DFT results

According to MACE-MPA-0+D3(BJ) (machine-learned potential), CuPt-ordered Ga2PAs (uniaxially strained by +1.5% along [11-20]) has a volume of 22 Å³ per atom.
According to PBE+D3(BJ), WVS4 (P-6m2, hexagonal) (uniaxially strained by -1% along [1-100]) has a volume of 17 Å³ per atom.
At the PBEsol level, InScN2 (P3m1, trigonal) shows an electron effective mass m* of 0.20 m₀.
At the PBE level, scheelite hafnium germanate shows a cell parameter a of 4.900 angstrom, a lattice parameter c of 10.64 angstrom, a D_calc of 8.194 g/cm^3, a mean nearest-neighbour distance of 1.853 angstrom, a minimum distance from Hf to its nearest neighbors of 2.141 angstrom and a longest center-to-vertex distance in the Hf coordination polyhedron of 2.283 angstrom. When it is measured, a = 4.862, c = 10.497 Å.
According to r2SCAN, La3GaN4 (Pm-3m) has a density of states within about 0.2 eV of the Fermi energy of 0.301 states/eV per atom.
According to PET-OMat-S (machine-learned potential), Co3GeSnS2 (R-3m) has a C44 of 73.50 GPa, a VRH Poisson's ratio of 0.251, an aggregate compressional wave velocity VP of 5.135 km s⁻¹, a shear sound speed (polycrystalline) of 2.963 km s⁻¹ and a Debye temperature derived from elastic moduli of 398.8 K.
At the LDA level, Al4P3As (Amm2, orthorhombic) (-3.6% (001) biaxial strain, out-of-plane dimension fixed) (remark: without LO-TO splitting) shows a top zone-centre optical mode of 476 cm^-1.
According to WC, NiCoSi4 (P4/mmm, tetragonal) has a density of states within about 0.2 eV of the Fermi energy of 0.182 states/eV per atom.
At the rev-vdW-DF2 level, Ge2Sb2S5 (Cm, monoclinic) shows a formation enthalpy of -0.3 eV/atom.
According to HSE06@PBE, Na2PdC2 (P-3m1) (+2% biaxial strain in the (0001) plane) has a theoretical E_gap of 1.6 eV. When unstrained Na2PdC2 (P-3m1) is measured, the smallest direct gap is 2.09 eV (powder, diffuse reflectance).
According to optB88-vdW, Ge2Sc2Te5 (Cm) has a directional harmonic mean hole mass ⟨1/mh*⟩⁻¹ of 0.243 m₀.
According to PBE+D3(BJ), In6Ga2Te3Se5 (Pm, monoclinic) (+2% equibiaxial strain in (001)) has an E_strained − E_unstrained of 4.638 meV per atom and an average in-plane stress (tensile positive) of 1.254 GPa.
At the LDA level, ZrGeTe (P4/nmm, tetragonal) (uniaxially strained by -2.4% along [001]) shows a volume of 20 Å³ per atom. Measurements on unstrained ZrGeTe (P4/nmm) find a volume of 21.42 Å³/atom (diffraction).
At the r²SCAN+rVV10 level, Sr2Pd2In (C2/c, monoclinic) shows a density of states within about 0.2 eV of the Fermi energy of 0.365 states/eV per atom.
According to rSCAN, Cd4Be2S3Se3 (P3m1, trigonal) has a directional harmonic mean hole mass ⟨1/mh*⟩⁻¹ of 0.487 m₀.
According to PBE, zinc metasilicate (ZnSiO3) (C2/m, monoclinic) (-2.4% equibiaxial strain in (010)) has a volume of 10 Å³ per atom. In experiments on unstrained ZnSiO3 (C2/c), the volume is 11.05 Å³/atom (diffraction).
According to PBEsol, RuNiSi4 (R-3m, rhombohedral) (external pressure of 10 GPa) has a cell parameter a of 3.785 angstrom, a lattice parameter c of 19.12 angstrom, a D_calc of 5.713 g/cm^3, a mean nearest-neighbour distance of 2.307 angstrom, a minimum distance from Ni to its nearest neighbors of 2.279 angstrom and a longest center-to-vertex distance in the Ni coordination polyhedron of 2.319 angstrom.
According to r²SCAN+D3(BJ), alpha-Ga2O3 (R-3c) (+1.6% biaxial strain in the (0001) plane) has a theoretical Eg (direct) of 3.315 eV. Experimentally, unstrained Ga2O3 (α (corundum), R-3c) has a smallest direct gap of 5.3 eV.
According to rVV10, palladium diselenide (PdSe2) (Pa-3, cubic) (initial structure: pyrite) has a volume of 21 Å³ per atom. Experiment gives PdSe2 (Pbca) a volume of 21.20 Å³/atom (diffraction).
According to PBEsol, CrPdOSe (Pm, monoclinic) (uniaxially strained by +1.5% along [100]) has a net spin moment of 0.0 Bohr magnetons per atom.
According to r2SCAN, Sc3GaO6 (R3, rhombohedral) has an electron effective mass m* of 1.74 m₀.
At the PBEsol level, Ge5Si (P3m1, trigonal) (-1% equibiaxial strain in (0001)) shows a perpendicular strain ε⊥ along the (0001) normal of 0.404 %.
At the PBE level, TaNb3 (Fm-3m, cubic) shows a density of states within about 0.2 eV of the Fermi energy of 1.511 states/eV per atom and an average Fermi velocity of 5.177 10⁵ m/s.
According to CHGNet 0.3.0 (machine-learned potential), MgCd2HgO4 (R3m, rhombohedral) has a C44 of 16.64 GPa, a VRH Poisson's ratio of 0.416, an aggregate compressional wave velocity VP of 4.134 km s⁻¹, a shear sound speed (polycrystalline) of 1.567 km s⁻¹ and a Debye temperature derived from elastic moduli of 208.8 K.